Q: What does rigid-ion Morse (force field) give for ilmenite-type magnesium metastannate [R-3] (R-3 atomic arrangement with 25% mixed pairs)?
A: The average volume per atom is 11.5 Å3/atom.

Q: What does LDA give for rhombohedral WCo2Ni2Si7 [R3m]?
A: The calculated E_g is 0.00 eV.

Q: What does PBEsol give for orthorhombic SrMnOTe [Cmcm]?
A: The formation enthalpy is -1.29 eV/atom.

Q: What does rev-vdW-DF2 give for hexagonal MoSeTe [P-6m2]?
A: The C33 is 49.47 GPa and the C44 is 18.73 GPa.

Task: estimate the PBE result for CuAu-ordered InGaSb2 [P-4m2].
Answer: unit-cell parameter a 4.540 angstrom, c-axis lattice parameter 6.443 angstrom, ρ 5.353 g/cc, average nearest-neighbor distance ⟨d_NN⟩ 2.754 angstrom, d_min(In–first shell) 2.847 angstrom and maximum first-shell In–neighbour separation r_max 2.847 angstrom

Q: What does PBE give for wurtzite aluminum antimonide [P6_3mc]?
A: The average volume per atom is 30.2 Å3/atom.
Experiment gives AlSb (F-43m) a volume of 28.86 Å³/atom (diffraction).

Q: What does PBE give for trigonal Ba2HfZrS6 [P-3m1] (in the unit cell of Ba2HfZrSe6)?
A: The average nearest-neighbor distance ⟨d_NN⟩ is 2.742 angstrom and the ⟨d⟩ from the S site to its 2 NNs is 2.582 angstrom.

Task: estimate the PET-MAD-S 1.6 (machine-learned potential) result for ZrNi [P4/mmm] (at 7.5 GPa).
Answer: enthalpy relative to the P4/nmm phase -79.33 meV per atom

Q: What does LDA give for rhombohedral nickel hexachlorostannate (NiSnCl6) [R3]?
A: The C33 is 34.33 GPa, the C44 is 9.65 GPa and the ν (Hill average) is 0.264.

Q: What does MACE-MPA-0 (machine-learned potential) give for gallium nitride (GaN) (in the unit cell of AlN)?
A: The C44 is 78.90 GPa, the ν (Hill average) is 0.318, the polycrystalline longitudinal elastic wave velocity v_l is 7.340 km/s, the speed of sound (shear waves, polycrystal) is 3.791 km/s and the Debye temperature Θ_D from the average sound velocity is 573.8 K.
As measured, GaN (P63mc) has a Poisson's ratio of 0.23 (biaxial strain, survey of literature data, x-ray lattice strain). As measured, unstrained GaN (P63mc) has a longitudinal speed of sound of 7.799 km/s (single crystal, average of measured single-crystal elastic constants), a transverse speed of sound of 4.444 km/s (single crystal, average of measured single-crystal elastic constants) and a Debye temperature of 653 K (single crystal, from elastic constants, average of measured single-crystal elastic constants). As measured, unstrained GaN (wurtzite, P63mc) has a C44 of 105 GPa.

Task: estimate the r2SCAN result for cubic Ru3O4 [Fd-3m].
Answer: magnetic moment 0.20 μB per atom

Q: What does LDA give for CuAu-I ordered InGaAs2 [P-4m2] (+0.8% biaxial strain in the (001) plane)?
A: The elastic strain energy is 0.933 meV per atom and the average in-plane stress (tensile positive) is 0.743 GPa.